Simulation summary

crystal, space group, case, theory, remark, result, experiment
Ca3 N2 (11-20) surface, "P-3m1, #164", 9.6 Å film, r2SCAN+rVV10, -, electron affinity χ 2.1 eV, -
Fe4 Ni5 Pd4 (100) surface, "I4/m, #87", 4.7 Å film, AM05, -, calculated Eg 0.0 eV, -
Mo1 Nb3 Ta1 (010) surface, "P-1, #2", 10.3 Å film, HISS+SOC, -, calculated Eg 0.0 eV, -
Al1 Ba1 Ge1, "P63/mmc, #194", "La incorporated on the Ba sublattice (LaBa) (site 1 of 2), 1 in 16", PET-OMat-S (machine-learned potential), -, energy of substitution -0.3 eV, -
Ag1 Te8 V4, "I-4m2, #119", "Se incorporated on the Te sublattice (Se_{Te}) (4-fold site), 1 in 16", PBEsol+DMFT, -, largest local d moment surviving at long times in the paramagnet 1.583 Bohr magnetons; highest instantaneous on-site magnetic moment of the d electrons 2.364 Bohr magnetons, -
As1 Gd1 O1 Zn1, "P4/nmm, #129", "neutral Zn antisite on the As site (ZnAs), 32-atom cell", DFT-PBEsol, doubtful, net spin magnetization integrated over the cell 55.89 Bohr magnetons; largest single-site spin moment (m_max) 6.834 Bohr magnetons, -
La4Si3, I-43d, "neutral N interstitial, 28-atom cell", HSEsol, -, "near-Fermi-level density of states (DOS, window half-width ≈ 0.4 eV) 0.378 states/eV per atom", -
L12 TaRh3, -, -, PET-OMat-S (machine-learned potential), -, atomic volume 15 Å³/atom, volume = 14.38 Å³/atom (diffraction)
Cd6 Mg1 Mn1 S4 Se4, "P2/m, #10", -, PET-OMat-S (machine-learned potential), -, transverse acoustic velocity vT in polycrystalline form 2.352 km s⁻¹; Debye temperature ΘD from the average sound velocity 281.1 K, -
Bi2 Pb2 Po2 S3, "P-3m1, #164", "neutral H in an interstitial position (H_{i}), 36-atom cell", rVV10, doubtful: the cell's symmetry or starting geometry may have kept it from a lower structure, net spin magnetization integrated over the cell 1 Bohr magnetons; largest single-site spin moment (m_max) 0.501 Bohr magnetons, -
La4YSe5, I4/mmm, "(110) surface, 6.0 Å film", r2SCAN+rVV10, -, calculated Eg 0.0 eV, -
Sc4Bi2O, I4/mmm, "(100) surface, 4.3 Å film", DFT-HSE06, -, "near-Fermi-level density of states (DOS, window half-width ≈ 0.2 eV) 0.680 states/eV per atom", -
CuIn2Bi2, C2/c, "Mg substituting for In, 1 in 12", DFT (LDA), -, "near-Fermi-level density of states (DOS, window half-width ≈ 0.4 eV) 0.385 states/eV per atom", -
NbCr2SeS5, Cm, -, r2SCAN+rVV10, -, atomic volume 19 Å³/atom, -
In1 Sn4 Sr1, "Immm, #71", -, PET-OMAD-S (machine-learned potential), -, shear modulus (VRH average) 17.63 GPa; isotropic Young's modulus in the Voigt–Reuss–Hill (VRH) scheme 46.00 GPa; isotropic Poisson ratio (VRH) 0.305; longitudinal sound velocity vl (polycrystalline) 3.070 km s⁻¹; transverse acoustic velocity vT in polycrystalline form 1.627 km s⁻¹; Debye temperature ΘD from the average sound velocity 178.0 K, -
Ga25 Hf9 In2, "Imm2, #44", middle pair, HSE03, -, "near-Fermi-level density of states (DOS, window half-width ≈ 0.4 eV) 0.232 states/eV per atom", -
ZrSnTeS3, -, "Bi substituting for S (site 1 of 3) in a sheet, 1 in 18", DFT-HSE06, "doubtful: the step to a band edge, which was taken from another method's bands, may not hold here", WF 5.2 eV, -
Au3 Co1 Fe1 Ni1, "Pm, #6", -, DFT-PBEsol, -, atomic volume 14 Å³/atom, -
As3 Cd2 K1 Zn2 (11-20) surface, "R-3m, #166", 4.2 Å film, DFT-HSE06, -, calculated minimum direct energy gap 1.935 eV, -
Ca1 Pd2 Sn1, "P63/mmc, #194", "Zn incorporated on the Sn sublattice (ZnSn), 1 in 8", rev-vdW-DF2, -, "near-Fermi-level density of states (DOS, window half-width ≈ 0.4 eV) 0.488 states/eV per atom", -
In3 Sb1 Te6, "P21/m, #11", "I incorporated on the Te sublattice (ITe) (site 1 of 6), 1 in 24", r2SCAN+D3(BJ), -, calculated E_gap (HOMO-LUMO) 0.000 eV, -
As2 Co1 P2 Rh1, "Pc, #7", -, TPSS, doubtful: it includes the strain energy of another functional's geometry, "E_mix (ref. RhAsP and CoAsP, both P21/c) 22.56 meV/atom", -
triclinic IrTe2 (100) surface, -, 9.1 Å film, DFT-PBEsol, -, WF 4.8 eV, "IrTe2 (P-3m1): work function = 5.3 eV (single crystal, (001) face, 298 K, photoemission secondary-electron edge)"
Ag4 Cu1 Zn5 (110) surface, "P4/mmm, #123", 6.3 Å film, DFT-r2SCAN, -, calculated Eg 0.0 eV, -